DFT results

β-Ga2O3 in C2/m, (001) surface, 22.3 Å film by HSE06 → E_vac − E_CBM 4.85 eV [lab value: Ga2O3 (C2/m): electron affinity = 4 eV]
lutetium thallium selenide LuTlSe2 in R-3m, neutral interstitial O, 28-atom supercell, referenced to the pure elements by optB88-vdW (remark: doubtful: it includes the strain energy of another functional's geometry) → defect formation energy -1.06 eV
Ti4Si3Ge in P2/m, neutral vacant Si site (site 1 of 3), 32-atom host supercell by PBEsol → mean outward relaxation of the nearest neighbours around the defect -0.017 Å, largest displacement of a host atom 0.105 Å
bcc Fe (110) in Im-3m, 4.0-Å-thick slab by PBE → vacuum work function 4.80 eV [lab value: work function = 5.12 eV ((110) face)]
barium lead oxide BaPbO3 in Imma, neutral interstitial Li, 30-atom host supercell by PBE+D3(BJ) → theoretical maximum gap around the Fermi energy 0.324 eV, theoretical gap between the highest occupied and lowest unoccupied levels 0.000 eV
simple cubic Ge, substitutional Si impurity, on 1 of 32 sublattice sites by r2SCAN → substitution energy 0.53 eV
H2CoO2 in C2/m, Ag on the Co site, on 1 of 6 sublattice sites by rVV10 (remark: doubtful: the moment doesn't fit the electron count, so bands are partly filled on this k-mesh) → total spin moment per cell 3.182 μB, largest atomic spin magnetic moment 2.566 μB
vacancy-ordered double perovskite Rb2SnBr6 (111) in Fm-3m, 18.4-Å-thick slab by PBEsol → E_vac − E_VBM 6.29 eV